Formula  Symmetry  System  experiment  Functional  Remark  Calculated Eg [eV]
NaTl3Se4  P4/mcc  -  -  r2SCAN+rVV10  -  1.02
Ba6 Ge2 O1  P2₁/c  -  -  r2SCAN  -  0.19
Al2 Gd3 Pd6  Im3̄m  -  -  r2SCAN  -  0.00
Ba1 P1 Ru1  P4/nmm  -  -  r2SCAN  -  0.00
Nd3IO7  C2221  -  -  DD-r2SCANH  4f levels left out  3.00
triclinic CaSi₂O₅  -  -  -  GW (G0W0@r2SCAN)  -  8.32
O16 Ru1 Sn7  R3̄  -  -  r2SCANh  -  1.83
ordered Ga₀.₇₅Al₀.₂₅P  I4̄2m  -  -  r2SCANh  -  2.36
Hf7 Ni1 O16  P1  no spin  -  r2SCAN0  -  3.62
La2 O5 Sn1  Pnma  -  -  HSE06  -  4.51
Co2 Te2 Y5  Cmcm  -  -  r2SCAN  -  0.00
ordered AgGaTe₁.₅S₀.₅  C2  -  -  DD-RSH-CAM with spin-orbit coupling  -  1.58
N2 Sc1 Ta1  P6₃/mmc  -  -  HSE06  -  0.16
Br1 F71 Se12  P1  -  -  HSE06  -  3.39
Be15InGe16P32  P-4  -  -  HSE06  -  0.00
ordered Ta₀.₅Nb₀.₅O₂  C2/m  -  -  HSEsol  -  0.84
Nd2 Ni12 P7  P6̄  -  -  r2SCAN  4f levels left out  0.00
Ba3Sb2S7  C2/c  -  -  HSE06  -  2.77
Ba7 Li1 O32 W8  I4̄  -  -  B3LYP  -  0.00
scheelite strontium tungstate  I4₁/a  -  -  G0W0 with spin-orbit coupling  -  7.00
Ba2CoO4  Pnma  -  -  HSE06  -  3.19
Ag1 Bi1 O1 S1  P4/nmm  -  band gap = 1.5 eV (tetragonal ZrSiCuAs type, powder, diffuse reflectance UV-Vis)  HSE06 with spin-orbit coupling  -  1.15
As2 Ga3 Li1 Te2  P4̄m2  -  -  DD-r2SCANH with spin-orbit coupling  -  1.38
Al4 C4 Ge1  P6₃mc  -  -  r2SCAN  -  1.14